Simulation summary

Task: estimate the PET-OMAD-S (machine-learned potential) result for Y<sub>2</sub>ScInN<sub>4</sub> (yttrium scandium indium nitride) (space group No. 65).
Answer: modulus of rigidity (Hill average) 106.4 GPa, modulus of elasticity (Hill average) 263.5 GPa, ν (Hill average) 0.238, polycrystalline P-wave velocity 7.062 km s⁻¹, transverse elastic wave velocity in the polycrystal 4.139 km s⁻¹ and θ<sub>D</sub> from elastic constants 578.7 K

Q: What does DFT-LDA give for face-centered cubic Ni (+0.75% uniaxial strain along [111])?
A: The theoretical energy gap is 0.00 eV.
Measurements on unstrained Ni (Fm-3m) find a band gap of 0 eV (a metal, no gap).

Q: What does GGA-PBEsol give for Ag2Te2Se (space group C2/m) (-1.5% biaxial strain in the (001) plane)?
A: The density of states N(E) averaged over approximately E<sub>F</sub> ± 0.2 eV is 0.508 states/eV per atom and the half-trace of the in-plane stress tensor (compression negative) is -0.617 GPa.

Task: estimate the r²SCAN result for B7 N4 P3 (space group No. 119) (+1% uniaxial strain along [100]) (remark: doubtful).
Answer: conduction-band effective mass 0.36 m_0

Task: estimate the TASK result for PdNi3Au3In3 (space group P3m1) (remark: doubtful: the average over energy may be far from the value at the Fermi level itself, and can even change the other way).
Answer: density of states N(E) averaged over approximately E<sub>F</sub> ± 0.2 eV 0.471 states/eV per atom

Task: estimate the r2SCAN+D3(BJ) result for AgH<sub>4</sub>C<sub>2</sub>N<sub>3</sub>Se<sub>2</sub> (space group No. 14).
Answer: volume per atom 13.5 Å³/atom

Task: estimate the r²SCAN result for Pd<sub>2</sub>NiGe<sub>4</sub> (palladium nickel germanide) (space group No. 166).
Answer: D<sub>calc</sub> 8.132 g/cm3, mean distance to the closest neighbouring atom 2.482 Å, unit-cell parameter a 3.858 Å, lattice parameter c 26.71 Å and average distance from the Ge site to its first coordination shell 2.594 Å

Q: What does AM05 give for TaFeGa<sub>5</sub> intermetallic (space group No. 123) (remark: doubtful: the k-mesh, or the interpolation on it, may be too coarse)?
A: The density of states N(E) averaged over approximately E<sub>F</sub> ± 0.2 eV is 0.508 states/eV per atom.

Task: estimate the GGA-PBEsol result for Ag<sub>2</sub>HfWO<sub>6</sub> (silver hafnium tungsten oxide) (space group No. 146) (remark: doubtful).
Answer: hole effective mass (harmonic mean over directions) 1.990 m_0

Q: What does EAM (force field) give for Ta2WCo9 (space group R3m) (+1% biaxial strain in the (10-10) plane)?
A: The volume per atom is 12.3 Å³/atom.

Q: What does r²SCAN give for CoPtSi (cobalt platinum silicide) (space group No. 129) (-0.75% uniaxial strain along [001])?
A: The unit-cell parameter a is 3.586 Å, the lattice parameter c is 5.861 Å, the D<sub>calc</sub> is 12.43 g/cm3, the mean distance to the closest neighbouring atom is 2.291 Å, the shortest Si nearest-neighbour distance is 2.256 Å and the longest Si–X distance (X = first-shell neighbor) is 2.648 Å.

Task: estimate the GGA-PBEsol result for Nb2Co (space group P-3m1) (-2% biaxial strain in the (0001) plane).
Answer: unit-cell parameter a 4.310 Å, lattice parameter c 5.501 Å, D<sub>calc</sub> 9.184 g/cm3, mean distance to the closest neighbouring atom 2.647 Å, shortest Nb nearest-neighbour distance 2.641 Å and longest Nb–X distance (X = first-shell neighbor) 3.153 Å

Q: What does PET-OMat-S (machine-learned potential) give for YN<sub>2</sub> (yttrium nitride) (space group No. 225)?
A: The ΔH<sub>f</sub> is 0.19 eV per atom.

Task: estimate the GGA-PBEsol result for F2 Hf2 Nb1 O8 V1 (space group No. 8) (remark: doubtful).
Answer: conduction-band effective mass 1.61 m_0

Q: What does PBEsol+DMFT give for Hf3NbN (space group Pm-3m)?
A: The maximum long-time d-shell magnetic moment in the paramagnetic phase is 0.106 μB, the largest equal-time local magnetic moment of any d shell is 1.761 μB and the m*/m<sub>band</sub> is 1.052.

Q: What does HSE give for B2 TiRu (space group No. 221)?
A: The density of states N(E) averaged over approximately E<sub>F</sub> ± 0.2 eV is 0.151 states/eV per atom and the average Fermi velocity is 8.570 10⁵ m/s.